| Crystal | Space group | Method | Volume per atom [Å³ per atom] | observed |
|---|---|---|---|---|
| Ni3Ti-type TiPd3 | - | PBEsol | 14.5 | TiPd3 (Pm-3m): volume 13.94 Å³/atom (diffraction) |
| Zr | Fm-3m | PBEsol+SOC | 22.2 | Zr (Im-3m): volume 23.72 Å³/atom (diffraction) |
| Li2IrBr2Cl4 | P-1 | rev-vdW-DF2 | 21.7 | - |
| Zr3TiCo2Ni2Ge4 | Pm | PBEsol | 14.7 | - |